DFT results

We ran r2SCAN+rVV10 on TaVGe in P-62m and found that its cell volume per atom is 15.2 Å³/atom.
We ran DFT (r2SCAN) on monoclinic cadmium metastannate (CdSnO$_3$) in P2$_1$/m (uniaxial ε_[010] = -2.25%, ε$_⊥$ = 0) and found that its mean NN distance is 2.050 Å, its minimum first-shell distance around O is 2.000 Å and its maximum first-shell O–neighbour separation r$_{max}$ is 2.252 Å.
When rhombohedral Li$_2$NbBiO$_6$ in R$\bar{3}$ is calculated with DFT-PBEsol, the Debye temperature Θ$_D$ from the average sound velocity is 526.3 K.
We ran DFT-PBEsol on tetragonal AgGaGeSe$_4$ in I$\bar{4}$ (uniaxially strained by -1.2% along [100]) and found that its lowest zone-centre optic mode frequency (negative when imaginary) is 50.97 cm⁻¹.
When monoclinic In$_5$GaAs$_2$Sb$_4$ in C2 is calculated with DFT (r2SCAN) (remark: without LO-TO splitting), the highest optical phonon frequency at Γ is 215 cm⁻¹.
We ran DFT (r2SCAN) on Ba2LuTaO6 in Fm-3m and found that its E$_{form}$ is -3.49 eV atom⁻¹.
When cubic LiMoOsAl in F$\bar{4}$3m (+1.2% isotropic strain within the (001) plane) is calculated with DFT-PBEsol, the cell volume per atom is 13.7 Å³/atom.
In experiments on Ca3Cu2Zn2P4 (P-3m1), the volume is 18.71 Å³/atom (diffraction). We ran MN15 on trigonal Ca$_3$Cu$_2$Zn$_2$P$_4$ in P$\bar{3}$m1 and found that its cell volume per atom is 18.8 Å³/atom.
We ran hybrid DFT (HSE06) on tetragonal CaMnRhP$_2$ in I$\bar{4}$m2 (uniaxially strained by +1% along [100]) and found that its DOS within ~0.2 eV of E$_F$ is 0.259 states/eV per atom, its ΔE vs. the undeformed cell is 1.271 meV/atom and its tension-positive uniaxial stress is 2.649 GPa.
When tetragonal Sc$_2$TiGa in P4/mmm is calculated with PBEsol+DMFT, the largest screened d-shell local moment in the paramagnetic phase is 0.314 μ_B, the largest unscreened (instantaneous) d-shell local moment is 1.709 μ_B and the quasiparticle mass enhancement is 1.139.
When triclinic In$_5$GaAsP$_3$Sb$_2$ in P1 is calculated with DFT-PBEsol, the Hill shear modulus is 26.59 GPa, the Young's modulus (Voigt–Reuss–Hill average) is 68.98 GPa, the ω$_{max}$(Γ) of the simulation cell is 313.5 cm⁻¹, the E$_{mix}$ (ref. In$_5$GaP$_4$Sb$_2$ and In$_5$GaAs$_4$Sb$_2$, both C222) is 1.147 meV/atom, the Poisson's ratio (Voigt–Reuss–Hill average) is 0.297 and the estimated Vickers hardness (empirical correlation) is 4.016 GPa.
We ran DFT-PBEsol on monoclinic InGaAlVAs$_4$ in Pm (uniaxially strained by +1.6% along [100]) and found that its cell volume per atom is 24.1 Å³/atom.
We ran DFT (r2SCAN) on trigonal ScInW$_2$O$_8$ in P$\bar{3}$m1 and found that its lowest zone-centre optic mode frequency (negative when imaginary) is 25.02 cm⁻¹, its average high-frequency dielectric constant is 3.424, its n$_∞$ (orientational average) is 1.850 and its linear birefringence (e-ray index minus o-ray index) is -0.079.
When tetragonal Sr$_2$Zn in I4/mcm is calculated with DFT-PBEsol, the cell volume per atom is 36.6 Å³/atom.
When rhombohedral As$_2$SSe$_2$ in R$\bar{3}$m (-2.25% equibiaxial strain in (0001), other strain components zero) is calculated with v2-sregTM, the calculated direct band gap is 0.506 eV.
In experiments on unstrained ScS (Fm-3m), the band gap is 0 eV (metallic, no gap). We ran HSEsol on rock-salt scandium monosulfide (uniaxially strained by +1.2% along [110]) and found that its calculated band-gap energy is 0.00 eV.
When monoclinic GaAlSSe$_2$ in Cc is calculated with hybrid DFT (HSE06) (remark: without LO-TO splitting), the highest optical phonon frequency at Γ is 483 cm⁻¹.
When tetragonal SrNi$_2$Ge$_2$ in I4/mmm is calculated with DFT (r2SCAN), the cell volume per atom is 17.8 Å³/atom.
When tetragonal BaInN in P4/nmm is calculated with WC (remark: without LO-TO splitting), the highest optical phonon frequency at Γ is 549 cm⁻¹.
When rhombohedral LiThNSe in R$\bar{3}$m is calculated with DFT (r2SCAN), the ε$_s$ is 16.2.
We ran HISS+SOC on monoclinic Li$_2$InBiTe$_4$ in P2/m and found that its cell volume per atom is 28.2 Å³/atom.
We ran DFT (r2SCAN) on orthorhombic ordered Cd$_{0.25}$Zn$_{0.25}$Hg$_{0.5}$S$_{0.25}$Te$_{0.75}$ in Amm2 (remark: doubtful: the gap is so narrow that the bands may be inverted) and found that its electron effective mass is 0.04 m0.
We ran SOGGA on trigonal ordered K$_{0.5}$Na$_{0.5}$ZnP in P$\bar{3}$m1 and found that its cell volume per atom is 21.4 Å³/atom.
When tetragonal MgZn$_2$WN$_4$ in I$\bar{4}$2m is calculated with hybrid DFT (HSE06), the calculated band-gap energy is 3.59 eV.